Simulation summary

| Formula | Space group | observed | Method | Remark | Result |
|---|---|---|---|---|---|
| Lu-Fe-Al compound LuFe4Al8 | I4/mmm | ordered moment 1.3 μB (for Fe) | r2SCAN meta-GGA | - | Lu local moment -0.11 μ_B; Fe local moment 1.95 μ_B |
| garnet-type La3Sc2Ga3O12 | - | - | r2SCAN meta-GGA | - | slope of Eg versus pressure 24.2 meV/GPa; calculated volume deformation potential of the band gap aV -3.69 eV; calculated dE_g^dir/d ln V -3.69 eV; bulk modulus under hydrostatic loading 152 GPa |
| Sr-Y-Pd-Sn compound Sr2YPd4Sn3 | P-4m2 | - | r2SCAN meta-GGA | - | spectral width of the hyperbolic regime 0.00 eV; average imaginary part of the interband relative permittivity (800–2500 nm) 33 |
| C14H9Cl2N3O3S | P-1 | - | HSE06 hybrid DFT | - | calculated Eg^dir 2.55 eV; calculated band gap in the presence of spin-orbit coupling 2.48 eV |
| molybdenum tin nitride (Mo3SnN) | Pm-3m | - | r2SCAN meta-GGA | - | absorption cross section per particle volume (C_abs/V) for a small sphere immersed in water, 400 to 700 nm 10 μm²/μm³; absorption cross section per particle volume (C_abs/V) for a small sphere immersed in water, 700 to 1350 nm 3.2 μm²/μm³ |
| Zr-Ru-Ga compound ZrRu4Ga3 | R-3m | - | r2SCAN meta-GGA | - | main component Vzz of the EFG tensor at Zr 0.49 ×10²¹ V/m²; zirconium electric field gradient (EFG) asymmetry parameter 0.00; Zr quadrupolar coupling constant CQ (absolute value) 2.07 MHz; highest zero-field quadrupole resonance frequency of the Zr nuclei 0.620 MHz |
| Fe-Pd-In compound FePd8In2 | Immm | - | r2SCAN meta-GGA | - | (ρλ)_max (worst transport axis) 18.3 ×10⁻¹⁶ Ω m² |
| Ca-Y-Mg compound CaY2Mg6 | P6/mmm | - | r2SCAN meta-GGA | - | ε2 at 0.5 eV excluding the intraband (Drude) term 84; ε2 at 0.75 eV excluding the intraband (Drude) term 57; ε2 at 1 eV excluding the intraband (Drude) term 32; ε2 at 1.25 eV excluding the intraband (Drude) term 16; ε2 at 1.5 eV excluding the intraband (Drude) term 12; ε2 at 2 eV excluding the intraband (Drude) term 12 |
| Co-Ni-Pd compound Co4Ni3Pd | C2/m | - | r2SCAN meta-GGA | - | mean atomic volume 11.3 Å3/atom |
| copper magnesium oxide (Cu17Mg7O24) | Pmm2 | - | r2SCAN meta-GGA | - | E_form -1.37 eV/atom |
| tin(IV) pyrophosphate | P-1 | - | r2SCAN meta-GGA | - | E(VB) − E(VB−1) 0.02 eV |
| YMg9Au3 | C2/m | - | r2SCAN meta-GGA | - | (ρλ)_max (worst transport axis) 15.8 ×10⁻¹⁶ Ω m² |
| Na3Tl3CoF8 | R-3m | - | HSE06 hybrid DFT | - | calculated Eg 2.49 eV |
| Rb3AgMo2O8 | P-3m1 | - | r2SCAN meta-GGA | - | mean Bader atomic volume of rubidium 25.1 Å^3; mean Bader atomic volume of silver 18.8 Å^3; mean Bader atomic volume of molybdenum 11.1 Å^3; mean Bader atomic volume of oxygen 17.7 Å^3 |
| EuRu2GeAs | I4mm | - | r2SCAN meta-GGA | - | ⟨q_Bader⟩(Eu) 1.41 e; ⟨q_Bader⟩(Ru) -0.43 e; ⟨q_Bader⟩(Ge) -0.10 e; ⟨q_Bader⟩(As) -0.46 e |
| radium magnesium chromium oxide (RaMgCr2O8) | P-3m1 | - | r2SCAN meta-GGA | - | energy above the ground-state hull 4 meV per atom; cohesive energy (E_coh) 5.15 eV/atom; density ρ 4.17 g/cm3; formation enthalpy with spin-orbit coupling -2.411 eV/atom |
| cesium cadmium ruthenium bromide (CsCdRuBr6) | C2 | - | r²SCAN+rVV10 | - | Br 4p electron count per atom (filled states) 5.5; occupied Br 4p band center relative to the valence band maximum -2.68 eV |
| Pt-Cu-Ag compound Pt2CuAg | R-3m | - | r2SCAN meta-GGA | - | Pt 5d electron count per atom (filled states) 9.1; band center ε_5d − EF of occupied Pt states -3.15 eV; Cu 3d electron count per atom (filled states) 9.8; band center ε_3d − EF of occupied Cu states -2.23 eV; Ag 4d electron count per atom (filled states) 9.9; band center ε_4d − EF of occupied Ag states -4.63 eV |
| Sr3Cu8Zn3 | Immm | - | r2SCAN meta-GGA | - | spectral width of the hyperbolic regime 0.00 eV; average imaginary part of the interband relative permittivity (800–2500 nm) 38 |
| Hf-Zr-Zn compound Hf2ZrZn9 | R-3m | - | r2SCAN meta-GGA | - | Fermi-level density of states 0.48 per eV per atom |
| Y4GeTe3 | Cmmm | - | r²SCAN+rVV10 | metallic, and in good metals electrons carry most of the heat | B/G ratio 1.67; longitudinal acoustic velocity 4.48 km s⁻¹; shear wave velocity 2.59 km s⁻¹; mean acoustic wave velocity 2.87 km s⁻¹; ΘD 281 K; minimum lattice thermal conductivity 0.58 W/m-K |
| Pt-Cu-Au compound PtCu6Au5 | Immm | - | r2SCAN meta-GGA | - | average imaginary part of the interband relative permittivity (800–2500 nm) 30 |
| sodium plutonium tin telluride (Na2PuSnTe4) | P2/m | - | r²SCAN+rVV10 | - | (ρλ)_max (worst transport axis) 104 ×10⁻¹⁶ Ω m²; transport spin polarization -7 % |
| Ba-Sr-Pt compound Ba2Sr2Pt3 | C2/m | - | r2SCAN meta-GGA | - | E_form -0.74 eV/atom |